Calculated properties

compound, space group, case, theory, remark, result, lab value
6H-SiC, P63mc, +1% biaxial strain in the (0001) plane, HSE06@PBE, -, theoretical band gap 2.92 eV, "unstrained SiC (6H, P63mc): band gap = 3.0 eV (298 K)"
Co7PtPd6 intermetallic, P4/mmm, at 12 GPa, WC, -, density of states within about 0.4 eV of the Fermi level 1.159 states/eV per atom; spin polarisation near the Fermi level -66.69 %; largest spin moment on one atom 1.843 μB, -
ordered Ti0.5Hf0.5Si, Pmm2, on the lattice of TiTaSi2, DFT (PBE), -, density of states within about 0.2 eV of the Fermi level 0.559 states/eV per atom; mean Fermi velocity 4.037 10⁵ m/s, -
S2SeTeZr2, -, "free-standing 2D crystal, +1.5% biaxial strain in its plane", BLYP, -, electron affinity 4.68 eV, -
GeHfSi7Ti7, Pm, at 1.5 GPa, PET-OMat-S (machine-learned potential), -, volume 15.2 Å³ per atom, -
MoSi2-type Al2Fe, I4/mmm, -, PET-OMat-S (machine-learned potential), -, elastic constant C44 153.8 GPa; Poisson's ratio (Hill average) 0.220; longitudinal speed of sound in a polycrystal 7.523 km/s; transverse speed of sound in a polycrystal 4.510 km/s; elastic Debye temperature 635.8 K, -
V3Mn3Sn2 intermetallic, Pm, at 2.5 GPa, DFT-LDA, doubtful, theoretical band gap 0.00 eV, -
AuCu3Sn4, Pmma, "+2% biaxial strain in the (001) plane, other dimensions held", DFT (PBEsol), -, "density of states within about 0.4 eV of the Fermi level 0.351 states/eV per atom; energy relative to the unstrained cell 8.912 meV/atom; mean in-plane stress, positive in tension 3.698 GPa", -
chromium tantalum carbide (CrTaC2), P4/mmm, -, DFT (PBE), -, bulk modulus 268 GPa, -
tantalum vanadium nitride (Ta2VN3), P-6, -1.5% biaxial strain in the (0001) plane, DFT-LDA, -, "energy relative to the unstrained cell 10.79 meV/atom; mean in-plane stress, positive in tension -11.18 GPa", -
ordered Ge0.25Si0.75O2, P-4, +0.8% biaxial strain in the (001) plane, DFT (PBEsol), -, lattice constant a 5.010 Å; lattice constant c 7.404 Å; density 2.546 g/cm³; mean distance to the nearest neighbour 1.635 Å; shortest distance from O to its first shell of neighbours 1.626 Å; longest distance from O to its first shell of neighbours 1.736 Å, -
O8Sr2TeW, I-4, -, HSE06@PBE, -, theoretical band gap 4.89 eV, -
Cd4O4SbY, P4/mmm, -, DFT (PBE), -, bulk modulus 75 GPa, -
MgZn3Cd2O6, Cm, -, DFT (PBE), -, shortest distance from Cd to its first shell of neighbours 2.199 Å; longest distance from Cd to its first shell of neighbours 2.238 Å, -
Re2HgGa intermetallic, P4/mmm, -, LAK, -, density of states within about 0.2 eV of the Fermi level 0.898 states/eV per atom; mean Fermi velocity 4.782 10⁵ m/s, -
LuNaSSe, I41md, -, r2SCAN meta-GGA, -, hole mass (harmonic mean over directions) 0.539 m_e, -
Hf3S4Se2, -, free-standing 2D crystal, DFT (PBE), -, ionization potential 5.95 eV, -
zinc-blende BP, F-43m, +3% uniaxial strain along [111], r2SCAN meta-GGA, -, theoretical smallest direct gap 3.060 eV, "BP (F-43m): smallest direct gap = 4.25 eV (film, photo- and electroreflectance)"
SnPbGe2, Pmn21, -3% biaxial strain in the (001) plane, PET-OMat-S (machine-learned potential), -, "energy relative to the unstrained cell 10.95 meV/atom; mean in-plane stress, positive in tension -1.907 GPa", -
tantalum niobium oxide (TaNbO5), Pmn21, -1.5% biaxial strain in the (001) plane, DFT-LDA, -, lattice constant a 3.754 Å; lattice constant b 3.810 Å; lattice constant c 13.07 Å; density 6.287 g/cm³; mean distance to the nearest neighbour 1.895 Å; shortest distance from Nb to its first shell of neighbours 1.852 Å, -
Mg5S2Se2Te, R3m, -, PET-OMat-S (machine-learned potential), -, lowest optical phonon at the zone centre (negative if imaginary) 31.84 cm⁻¹, -
Fe2Pt2Co3 intermetallic, I4/mmm, "+3% biaxial strain in the (100) plane, other dimensions held", DFT (PBE), -, mean distance to the nearest neighbour 2.597 Å; shortest distance from Fe to its first shell of neighbours 2.659 Å; longest distance from Fe to its first shell of neighbours 2.739 Å, -
Al2NP, P-6m2, at 2 GPa, PBE+D3(BJ), -, volume 15.5 Å³ per atom, -
HfW3Si3Ge, Pm, -, optB88-vdW, doubtful: it includes the strain energy of another functional's geometry, energy of formation -0.02 eV per atom, -